Within PET-OMAD-S (machine-learned potential), Rb2Li2SeTe (P4mm, No. 99) is found to have a modulus of rigidity (Hill average) of 12.79 GPa, an isotropic Young's modulus in the Voigt–Reuss–Hill (VRH) scheme of 31.72 GPa, a C11 of 41.21 GPa, a C12 of 8.35 GPa, a C13 of 13.18 GPa and a C33 of 31.46 GPa.
HfW3S6Te2 (P3m1, No. 156) was studied in HSE06+D3(BJ), where its enthalpy of formation equals -0.87 eV atom⁻¹.
Ba2CaRuS6 (I4/m, No. 87) was studied in HSE06 (remark: doubtful), where its calculated min. direct gap equals 1.663 eV.
Within r²SCAN+D3(BJ)-ATM, K2SnCl2I4 (C2/m) is found to have a m_e* of 0.43 m₀.
Sr4Ag3AuP2Sb2 (Imm2, No. 44) was studied in HSE06, where its calculated bandgap energy equals 0.00 eV.
Within HSE06, Zr2VC3 (I4/mmm, No. 139) is found to have a calculated bandgap energy of 0.00 eV.
MgCdZn2S4 (P-42m, No. 111) was studied in PBEsol, where its Debye temperature Θ_D from the average sound velocity equals 302.2 K.
ZrCu2Ni2Ga (Imm2) was studied in MN15-L, where its density of states within about 0.2 eV of the Fermi energy equals 0.720 states/eV per atom.
Within PBE0, SrCuSF (P4/nmm, No. 129) is found to have a calculated min. direct gap of 3.611 eV. When it is measured, the band gap is 3.1 eV.
Within rVV10, Cd3NCl2I (Pm, No. 6) (remark: doubtful) is found to have a m_h* (harmonic average over directions) of 0.340 m₀.
Within PBEsol, LaY2In (P4/mmm, No. 123) is found to have a density of states within about 0.2 eV of the Fermi energy of 0.979 states/eV per atom and a ⟨v_F⟩ of 2.924 10⁵ m/s.
Within HSE06, BaSr2Al2MoO9 (P-3m1) (remark: doubtful: it includes the strain energy of another functional's geometry) is found to have a formation energy referenced to the P-3m1 phases of Sr3Al2MoO9 and Ba3Al2MoO9 of 9.424 meV per atom.
BaAu2SnSe4 (I222, No. 23) was studied in r2SCAN, where its atomic volume equals 29.8 A^3/atom.
Within r2SCAN, TaVSn2 (Imm2, No. 44) is found to have a mean separation ⟨d⟩ between tantalum and its 10 closest neighbors of 2.838 Å.
Within EV93, GaAsSe4 (P-42c, No. 112) is found to have a mean high-frequency relative permittivity of 6.217 and an orientationally averaged refractive index in the long-wavelength limit of 2.493.
Within r2SCAN, AgInSe2 (R-3m) (+1.5% uniaxial strain along [1-100]) is found to have an atomic volume of 22.8 A^3/atom. Measurements on unstrained AgInSe2 (I-42d) find a volume of 27.00 Å³/atom (diffraction).